DFT results

theta-Al₂O₃ was studied in LDA, where its computed max. energy gap near EF equals 4.592 eV and its computed E_gap (HOMO-LUMO) equals 4.592 eV. Measurements on it find a band gap of 7.4 eV (θ).
Within HSE06, a V(Sb)× center (site 3 of 3) in Al₄PSb₃ (R3m) (supercell size: 32 atoms) is found to have a computed max. energy gap near EF of 0.352 eV and a computed E_gap (HOMO-LUMO) of 0.000 eV.
Within WC, As substituting for P in K3CaHP2O8 (C2/m) (1 in 8) is found to have a computed max. energy gap near EF of 4.780 eV and a computed E_gap (HOMO-LUMO) of 4.780 eV.
A neutral O vacancy (3-fold site) in NiVO4 (C2/c) (36-atom cell) was studied in HSE06, where its computed max. energy gap near EF equals 0.950 eV, its computed E_gap (HOMO-LUMO) equals 0.950 eV, its total magnetization of the cell equals 8 μ_B and its largest single-site spin moment (m_max) equals 1.580 μ_B.
A S(As) center (site 3 of 4) in Ga₃In₃P₂As₄ (P1) (1/8 substitution) was studied in HSE06, where its computed max. energy gap near EF equals 0.514 eV and its computed E_gap (HOMO-LUMO) equals 0.000 eV.
Within r2SCAN+rVV10, a Sn(Si)× center (site 4 of 5) in SnSi₄ (Cm) (supercell size: 30 atoms) is found to have a computed max. energy gap near EF of 0.245 eV and a computed E_gap (HOMO-LUMO) of 0.245 eV.
Ga4Al3N7 (Cm) was studied in evGW0@PBEsol, where its computed max. energy gap near EF equals 4.201 eV and its computed E_gap (HOMO-LUMO) equals 4.201 eV.
Within r²SCAN, a Sn(I) center (site 3 of 4) in PdBaI₄O₁₂ (P1) (8.33% Sn-doped) is found to have a computed max. energy gap near EF of 1.534 eV and a computed E_gap (HOMO-LUMO) of 0.395 eV. In experiments on undoped PdBaI4O12 (P1), the band gap is 1.97 eV (UV-vis diffuse reflectance).
Within r2SCAN+D4, a Zn(Mg)× center in Zn₅MgS₅Te (P3m1) (supercell size: 48 atoms) is found to have a computed max. energy gap near EF of 0.793 eV and a computed E_gap (HOMO-LUMO) of 0.793 eV.
Within B3LYP, TiCa₆O₈ (Fm3̄m) is found to have a computed max. energy gap near EF of 5.459 eV and a computed E_gap (HOMO-LUMO) of 5.459 eV.
Within DD-RSH-CAM, Ba3Ga3Si2NbO14 (P321) is found to have a computed max. energy gap near EF of 7.171 eV and a computed E_gap (HOMO-LUMO) of 7.171 eV.
Within SOGGA11-X, a neutral Ge-on-Si antisite (site 2 of 5) in GeSi11 (P31m) (36-atom cell) is found to have a computed max. energy gap near EF of 2.591 eV and a computed E_gap (HOMO-LUMO) of 2.591 eV.
An Ag(Hg) center in SnHgNa₂Se₄ (I4̄) (1/4 substitution) was studied in HSE06, where its computed max. energy gap near EF equals 1.076 eV, its computed E_gap (HOMO-LUMO) equals 0.702 eV, its total magnetization of the cell equals 1 μ_B and its largest single-site spin moment (m_max) equals 0.207 μ_B.
Within SOGGA, Lu2O2Se (P63/mmc) is found to have a computed max. energy gap near EF of 1.810 eV and a computed E_gap (HOMO-LUMO) of 1.810 eV.
A Si(As) center (next to 4 Al) in Al₂GaAs₃ (P6₃mc) (1/24 substitution) was studied in HSE06, where its computed max. energy gap near EF equals 1.558 eV and its computed E_gap (HOMO-LUMO) equals 0.000 eV.
Bi₂Ba₅O₂ (P4/mmm) was studied in DD-r2SCANH, where its computed max. energy gap near EF equals 0.982 eV and its computed E_gap (HOMO-LUMO) equals 0.982 eV.